First-principles data

Q: What does PET-OMat-S (machine-learned potential) give for hexagonal zinc telluride (space group P63mc) (ε_[11-20] = -1.5%, uniaxial)?
A: The mean phonon thermal conductivity κ_ph at a temperature of 300 K is 14.31 W/(m·K), the κ_L perpendicular to c at 300 K is 14.26 W/(m·K), the lattice thermal conductivity κ_L along c at 300 K is 14.42 W/(m·K) and the orientation-averaged phonon thermal conductivity at 300 K for isotopically pure material is 14.76 W/(m·K).
When unstrained ZnTe (F-43m) is measured, the thermal conductivity is 0.18 W/(cm K) (300 K, lattice part) and the thermal conductivity is 18 W/(m K) (300 K).